Simulation summary

With r²SCAN+rVV10, we obtain for a substitutional gallium impurity at the palladium site (Ga(Pd)) in PdSnSe3 (C2/m) (site fraction 1/6) a net spin moment of the cell of 1 μB and a largest spin moment on one atom of 0.200 μB.
Calculations on Hf substituting for Cu in CuPN2 (I-42d) (1 in 10) with AM05 (remark: doubtful: the moment doesn't fit the electron count, so bands are partly filled on this k-mesh) yield a net spin moment of the cell of 1.965 μB and a largest spin moment on one atom of 0.749 μB.
Calculations on a neutral missing arsenic atom (v(As)) (site 3 of 3) in Al7P3As3Sb (Imm2) (28-atom host supercell) with GGA-PBEsol (remark: doubtful) yield a net spin moment of the cell of 0.085 μB and a largest spin moment on one atom of 0.009 μB.
Calculations on a substitutional tin impurity at the tantalum site (Sn(Ta)) in M-YTaO4 (site fraction 1/4) with r²SCAN yield a net spin moment of the cell of 1 μB and a largest spin moment on one atom of 0.273 μB.
Calculations on a substitutional lead impurity at the scandium site (Pb(Sc)) in YScIn2N4 (P2/m) (site fraction 1/4) with EV93 (remark: doubtful) yield a net spin moment of the cell of 0.317 μB and a largest spin moment on one atom of 0.074 μB.
Calculations on a neutral missing nitrogen atom (v(N)) (site 4 of 4) in Al3GaN4 (P3m1) (32-atom host supercell) with GGA-PBEsol (remark: doubtful) yield a net spin moment of the cell of 0.184 μB and a largest spin moment on one atom of 0.011 μB.
With r²SCAN, we obtain for a substitutional rhodium impurity at the palladium site (Rh(Pd)) in L12 FePd3 (site fraction 1/24) (remark: doubtful) a net spin moment of the cell of 35.77 μB.
With PBEsol+D3(BJ), we obtain for a neutral missing aluminum atom (v(Al)) in Al2O3 (Cm) (30-atom host supercell) a net spin moment of the cell of 3 μB and a largest spin moment on one atom of 0.788 μB.
With SCAN+rVV10, we obtain for a substitutional manganese impurity at the cadmium site (Mn(Cd)) (site 3 of 3) in Mg2Cd3S4Se (R3m) (doped with 16.7% manganese) a net spin moment of the cell of 5 μB and a largest spin moment on one atom of 4.454 μB.
Calculations on a substitutional magnesium impurity at the lutetium site (Mg(Lu)) (site 2 of 2) in Lu2ZnO4 (C2/m) (site fraction 1/8) with GGA-PBEsol yield a net spin moment of the cell of 0.936 μB and a largest spin moment on one atom of 0.150 μB.
Calculations on a substitutional copper impurity at the zinc site (Cu(Zn)) (site 1 of 2) in CdHgZnSe3 (P3m1) (site fraction 1/6) with GGA-PBEsol (remark: doubtful: the moment doesn't fit the electron count, so bands are partly filled on this k-mesh) yield a net spin moment of the cell of 0.709 μB and a largest spin moment on one atom of 0.165 μB.
Calculations on a substitutional carbon impurity at the nitrogen site (C(N)) in MnN4H8Cl2 (C2/m) (site fraction 1/12) with r²SCAN yield a net spin moment of the cell of 14 μB and a largest spin moment on one atom of 4.436 μB.
Calculations on a substitutional phosphorus impurity at the sulfur site (P(S)) in Ga4Se3S (C2/m) (site fraction 1/4) with PBEsol+D3 (remark: doubtful: the moment doesn't fit the electron count, so bands are partly filled on this k-mesh) yield a net spin moment of the cell of 0.560 μB and a largest spin moment on one atom of 0.072 μB.
As measured, Bi2Fe4O9 (Pbam) has an ordered moment of 3.52 μB (single crystal, for Fe, 15 K, single-crystal neutron diffraction). With GGA-PBEsol, we obtain for Bi2Fe4O9 (Pmc21) a net spin moment of the cell of 23.95 μB and a largest spin moment on one atom of 3.446 μB.
Calculations on a neutral missing oxygen atom (v(O)) (site 4 of 6) in WTi3O8 (Pmm2) (24-atom host supercell) with r²SCAN yield a net spin moment of the cell of 0.000 μB and a largest spin moment on one atom of 0.000 μB.
With GGA-PBEsol, we obtain for a neutral vanadium antisite on the sulfur site in CsVS2O8 (P-3) (36-atom host supercell) a net spin moment of the cell of 5 μB and a largest spin moment on one atom of 1.202 μB.
With r²SCAN, we obtain for Mn substituting for Ta in Ta2O5 (Pmmn) (25% Mn) a net spin moment of the cell of 2 μB and a largest spin moment on one atom of 1.758 μB.
Calculations on a neutral missing chromium atom (v(Cr)) in Hf4CrN5 (R-3m) (40-atom host supercell) with GGA-PBEsol (remark: doubtful) yield a net spin moment of the cell of 5.25 μB.
With HSE, we obtain for a substitutional tungsten impurity at the zinc site (W(Zn)) in stannite-type Cu2ZnGeS4 (site fraction 1/4) (remark: doubtful) a net spin moment of the cell of 2 μB.
Calculations on a neutral missing calcium atom (v(Ca)) in CaMoO4 (I41/amd) (48-atom host supercell) with r²SCAN+rVV10 yield a net spin moment of the cell of 2 μB and a largest spin moment on one atom of 0.303 μB.
With r²SCAN+D3(BJ), we obtain for a substitutional germanium impurity at the nitrogen site (Ge(N)) (site 3 of 5) in Y2Sc3In3N8 (C2/m) (site fraction 1/16) a net spin moment of the cell of 1 μB and a largest spin moment on one atom of 0.330 μB.
Calculations on a substitutional gold impurity at the zinc site (Au(Zn)) (site 2 of 2) in ScZn2BiO6 (R3) (site fraction 1/8) with vdW-DF-cx yield a net spin moment of the cell of 1 μB and a largest spin moment on one atom of 0.453 μB.
With AM05, we obtain for a neutral S-on-Hg antisite in BeCdHgS3 (P3m1) (24-atom cell) a net spin moment of the cell of 2 μB and a largest spin moment on one atom of 0.443 μB.
Calculations on a substitutional titanium impurity at the gold site (Ti(Au)) in NbAu2 (P6/mmm) (site fraction 1/18) with MS0 (remark: doubtful) yield a net spin moment of the cell of 2.3 μB.
With r²SCAN, we obtain for a substitutional platinum impurity at the silver site (Pt(Ag)) in CsRb2Ag3Bi2 (R-3m) (site fraction 1/12) a net spin moment of the cell of 1 μB and a largest spin moment on one atom of 0.265 μB.
Calculations on Re substituting for Ge in GeS2 (P42/nmc) (1 in 8) with r²SCAN (remark: doubtful: the moment doesn't fit the electron count, so bands are partly filled on this k-mesh) yield a net spin moment of the cell of 0.852 μB and a largest spin moment on one atom of 0.413 μB.
Calculations on Mo substituting for Ga in chalcopyrite CuGaTe2 (I-42d) (1 in 10) with GGA-PBEsol yield a net spin moment of the cell of 1 μB and a largest spin moment on one atom of 0.683 μB.
Calculations on zinc substituting for boron (site 1 of 3) in orthorhombic AlBN2 (#44) (x_Zn = 25%) with DFT-LDA (remark: doubtful) yield a net spin moment of the cell of 0.105 μB and a largest spin moment on one atom of 0.045 μB.
Calculations on a substitutional niobium impurity at the osmium site (Nb(Os)) in OsClBr3 (Cc) (site fraction 1/6) with TASK yield a net spin moment of the cell of 9 μB and a largest spin moment on one atom of 1.488 μB.
With r²SCAN, we obtain for Ge substituting for P (next to 4 Al) in In3Al3P2As4 (P3m1) (1 in 6) (remark: doubtful: the moment doesn't fit the electron count, so bands are partly filled on this k-mesh) a net spin moment of the cell of 0.556 μB and a largest spin moment on one atom of 0.091 μB.
Calculations on a substitutional arsenic impurity at the sulfur site (As(S)) in SiSSe (C2/m) (doped with 25% arsenic) with r²SCAN+D3(BJ)+SOC yield a net spin moment of the cell of 0.997 μB, a largest spin moment on one atom of 0.366 μB and a largest orbital moment on one atom, in size of 0.001 μB.
Calculations on a substitutional iron impurity at the germanium site (Fe(Ge)) in SnGeO4 (Cmmm) (site fraction 1/8) with r²SCAN yield a net spin moment of the cell of 4 μB and a largest spin moment on one atom of 3.271 μB.